ilmenite NaBiO3 [R-3] | DFT (r2SCAN) | V/N 14.3 Å^3/atom [measured: volume = 14.31 Å³/atom (diffraction)]
orthorhombic TaMo₃As₄ [Cmc2₁, no. 36] | PET-MAD-S 1.6 (machine-learned potential) | V/N 16.8 Å^3/atom
La6ZnSnC2 [P4/mmm] | PBE+D3 | V/N 27.9 Å^3/atom
trigonal TiSi₃C₃Sn [P3m1, no. 156] | r2SCAN+rVV10 | V/N 13.9 Å^3/atom
monoclinic SrZnMnF₇ [C2, no. 5] | PBE+U | V/N 13.3 Å^3/atom
monoclinic Pt₂PdNiSi₄ [Pm, no. 6] | DFT (PBE) | V/N 14.6 Å^3/atom
hexagonal TaSiC₂ [P6₃mc, no. 186], P3m1 order with 50% unlike pairs | DFT (PBE) | V/N 12.5 Å^3/atom
orthorhombic ordered Ta₀.₅Nb₀.₅N [Pmm2, no. 25], +1.2% biaxial strain in the (100) plane | DFT (PBE) | V/N 11.2 Å^3/atom
Au [Fm-3m] | DFT (PBE) | V/N 18.2 Å^3/atom [measured: volume = 16.88 Å³/atom (293 K, diffraction)]
rhombohedral nickel oxide [R3̄m, no. 166] | rigid-ion Morse (force field) | V/N 9.2 Å^3/atom [measured: NiO (Fm-3m): volume = 9.11 Å³/atom (diffraction)]
TiSiO4 [F-43m] | SCAN | V/N 20.4 Å^3/atom
cubic copper [P4₁32, no. 213] | PET-MAD-S 1.6 (machine-learned potential) | V/N 11.7 Å^3/atom [measured: Cu (Fm-3m): volume = 11.81 Å³/atom (diffraction)]